DFT results

Crystal; Symmetry; System; experimental value; Functional; Remark; Result
CaCo2Sn2; I4/mmm; -; -; r²SCAN; -; heat of formation -0.09 eV atom⁻¹
CuFeBr2I2; P1; biaxially strained by +1% in the (010) plane; -; r²SCAN; -; effective mass of electrons 5.40 m_0
La5ZnPb3; P63/mcm; biaxially strained by +1.6% in the (0001) plane; -; GGA-PBEsol; -; mean atomic volume 31.3 A^3/atom
KLiWO4; I-4; -; -; GGA-PBEsol; -; "D_calc 3.650 g cm⁻³; average nearest-neighbor distance 1.952 Å; lattice parameter a 5.654 Å; lattice constant c 8.364 Å; average K-site bond length (4 nearest neighbors) 2.734 Å"
YScN2; R-3m; -; -; PET-MAD-S 1.6 (machine-learned potential); -; mean atomic volume 13.0 A^3/atom
Ba3Sc2Bi4; C2/m; biaxially strained by +0.75% in the (100) plane; -; GGA-PBEsol; doubtful: the gap is so narrow that the bands may be inverted; reciprocal of the direction-averaged inverse hole effective mass 0.390 m_0
ordered Zr0.5Ti0.5FeIrGa; I-4; -; -; MS-B86bl; doubtful: it includes the strain energy of another functional's geometry; total energy with respect to the P-4m2 configuration with 100% unlike-atom pairs 127.1 meV atom⁻¹
Nb4W5; I4/mmm; +2.4% uniaxial strain along [110]; -; r²SCAN; -; theoretical band gap 0.00 eV
Au2GaSn2; Cmc21; -2.4% uniaxial strain along [010]; -; HSE12s; -; "DOS within ~0.2 eV of EF 0.222 states/eV per atom; E_strained − E_unstrained 2.745 meV atom⁻¹; uniaxial stress (tension positive) -1.519 GPa"
Zn2SnTe3; P-3m1; -; -; HSE06; -; "elastic constant C33 89.48 GPa; elastic constant C44 28.38 GPa; Poisson's ratio (Hill) 0.287; longitudinal wave speed cL in a polycrystal 3.662 km/s; vt (polycrystal) 2.001 km/s; Debye characteristic temperature from elastic data 224.1 K"
Be2SnPbAs4; I-4; -; -; HSE06; -; mean atomic volume 22.5 A^3/atom
Hf5MnCo4; P4/mmm; -; -; r²SCAN; -; "DOS within ~0.2 eV of EF 0.469 states/eV per atom; spin polarization P close to the Fermi level 59.23 %; maximum site-projected spin moment 1.377 μB"
ordered Ta0.5Nb0.5VO3; R3; spin-polarized, FM; -; GGA-PBEsol; -; mean atomic volume 10.6 A^3/atom
BaIrRhO6; P312; -; -; GGA-PBEsol; -; mean atomic volume 14.7 A^3/atom
RuNiAl2; P4/mmm; -; -; GAM; -; Debye characteristic temperature from elastic data 572.8 K
SnSiGeO6; P1; biaxially strained by +2.4% in the (010) plane, cell otherwise fixed; -; HSE06@PBE; -; theoretical minimum direct band gap 4.952 eV
AgNaZnSiTe4; I-4; -; -; HSE06; -; heat of formation -0.39 eV atom⁻¹
NbCo7; Fm-3m; -; -; GGA-PBEsol; -; heat of formation 0.00 eV atom⁻¹
Sc2Pt8P; P4/mmm; -; -; OFR2; -; mean atomic volume 15.5 A^3/atom
TiCoSi; Pnma; -; -; LAK; -; DOS within ~0.4 eV of EF 0.682 states/eV per atom
HgZn2S2Te; P3m1; -; -; Stillinger-Weber (force field); -; mean atomic volume 24.1 A^3/atom
C4Cl4S3; P-1; -; -; PBE0; -; theoretical band gap 3.94 eV
Cr4CoGaS8; F-43m; -; -; HSE06; -; net magnetization 1.00 μB/atom
TiHf2VO8; C222; biaxially strained by +1% in the (100) plane; -; r²SCAN; -; "first-shell V bond distance (max.) 1.967 Å; lattice strain perpendicular to the (100) planes -1.173 %"
MoTlCl6; Fm-3m; -; -; r2SCAN-L; -; net magnetization 0.12 μB/atom
PuPd2Si2; I4/mmm; biaxially strained by +2.4% in the (110) plane; -; LDA; -; theoretical band gap 0.00 eV
B3Al4As6Bi; Imm2; -; -; HLE17; -; DOS within ~0.4 eV of EF 0.096 states/eV per atom
Sc2CrNi9; P4/mmm; -; -; GGA-PBEsol; -; theoretical band gap 0.00 eV
Mn2Co4AlGe; P4/mmm; [001] axis strained uniaxially by -1.5%; -; PET-OMat-S (machine-learned potential); -; "E_strained − E_unstrained 1.583 meV atom⁻¹; uniaxial stress (tension positive) -2.859 GPa"
ordered Cd0.2Hg0.2Zn0.6S; R3m; -; -; MACE-MPA-0 (machine-learned potential); -; "arithmetic mean of the Voigt and Reuss shear moduli 22.11 GPa; Hill-averaged Young's modulus 58.99 GPa; elastic constant C11 91.74 GPa; elastic constant C12 39.38 GPa; elastic constant C13 39.14 GPa; elastic constant C33 117.4 GPa"
MnPt7Si2; I4/mmm; -; -; GGA-PBEsol; -; net magnetization 0.42 μB/atom
Cu2ZnSnS4; I-4; +0.8% biaxial strain in the (110) plane; unstrained Cu2ZnSnS4 (I-4): volume 20.02 Å³/atom (293 K, diffraction); PET-OMat-S (machine-learned potential); -; mean atomic volume 20.5 A^3/atom